Calculated properties

## InGaAlSb₃ (space group Imm2, #44)
PBE+D3 results
remark: doubtful: it includes the strain energy of another functional's geometry
formation energy: -0.13 eV/atom

## TaZrS₄ (space group P2/m, #10)
PBE+D3(BJ) results
formation energy: -1.38 eV/atom

## TaPtAs2Br2 (space group Pm)
PBE+D3(BJ) results
formation energy: -0.34 eV/atom

## Ta2Se3S, sheet
MACE-MPA-0 (machine-learned potential) results
formation energy: -0.89 eV/atom

## YLuN2 (space group P4/mmm)
revPBE results
remark: doubtful: it includes the strain energy of another functional's geometry
formation energy: -1.62 eV/atom

## SrIBr (space group P4/nmm, #129)
PET-OMat-S (machine-learned potential) results
formation energy: -2.02 eV/atom

## Ge₂HfSnO₆ (space group I4/m, #87)
MACE-MPA-0 (machine-learned potential) results
formation energy: -1.88 eV/atom

## MgAuBi (space group P4/nmm, #129)
PET-OMat-S (machine-learned potential) results
formation energy: -0.20 eV/atom

## Co4HfZrNi4 (space group Cmmm)
r2SCAN results
remark: doubtful: it includes the strain energy of another functional's geometry
formation energy: -0.08 eV/atom

## CeB5C (space group P4mm)
MACE-MPA-0 (machine-learned potential) results
formation energy: -0.44 eV/atom

## Fe3SO6 (space group R3)
PBEsol results
formation energy: -0.96 eV/atom

## MgLuIn₃Ga₃ (space group P4̄m2, #115)
PBEsol results
formation energy: -0.21 eV/atom

## ordered ZnS₀.₈Se₀.₂ (space group Imm2, #44)
LDA results
remark: doubtful: it includes the strain energy of another functional's geometry
formation energy: -0.88 eV/atom

## Ge3Sb4 (space group Fd-3m)
PBE results
formation energy: 0.30 eV/atom

## Ti₄IrCu₃ (space group P4/mmm, #123)
MACE-MPA-0 (machine-learned potential) results
formation energy: -0.27 eV/atom

## PbSn₄S₅ (space group I4/mmm, #139)
PET-OMat-S (machine-learned potential) results
formation energy: -0.45 eV/atom

## HfSiCSn (space group R3m, #160)
rev-vdW-DF2 results
formation energy: 0.27 eV/atom

## C15 ZrMn₂
PBE results
formation energy: -0.23 eV/atom
expt.: ZrMn2 (P63/mmc): formation enthalpy = -74.1 kJ/mol (powder, high-temperature direct synthesis calorimetry)

## InB2N3 (space group Amm2)
rev-vdW-DF2 results
formation energy: -0.40 eV/atom

## BiSbSeTe2 (space group R3m)
LDA results
formation energy: -0.22 eV/atom

## TiMoCr₂ (space group Fm3̄m, #225)
revPBE results
formation energy: 0.00 eV/atom

## ScGa₃O₆ (space group R3, #146)
PBE results
formation energy: -2.20 eV/atom

## Sn₄C₉Si₃ (space group P3m1, #156)
PBEsol results
formation energy: 0.93 eV/atom

## AuScSSe (space group P3m1)
PBE+D3(BJ) results
formation energy: -0.93 eV/atom

## Pt₄NiGe₅ (space group P3m1, #156)
revTPSS results
remark: doubtful: it includes the strain energy of another functional's geometry
formation energy: -0.29 eV/atom

## In5Sb4Bi (space group R3m)
PBE results
formation energy: -0.09 eV/atom

## Sc₂V₂IrCu (space group P4/mmm, #123)
r2SCAN+rVV10 results
remark: doubtful: it includes the strain energy of another functional's geometry
formation energy: -0.17 eV/atom

## ordered HgS₀.₅Se₀.₅ (space group R3̄m, #166)
MACE-MPA-0 (machine-learned potential) results
formation energy: -0.01 eV/atom

## SnGe₃Se₂Te₂ (space group Pm, #6)
r2SCAN results
remark: doubtful: it includes the strain energy of another functional's geometry
formation energy: -0.13 eV/atom

## La₂CdTe₄ (space group I4̄2d, #122)
PET-MAD-S 1.6 (machine-learned potential) results
formation energy: -1.42 eV/atom

## PbMg₂SeTe₂ (space group Imm2, #44)
LDA results
remark: doubtful: it includes the strain energy of another functional's geometry
formation energy: -0.63 eV/atom

## RuNiCu (space group Fmm2)
r2SCAN results
remark: doubtful: it includes the strain energy of another functional's geometry
formation energy: 0.34 eV/atom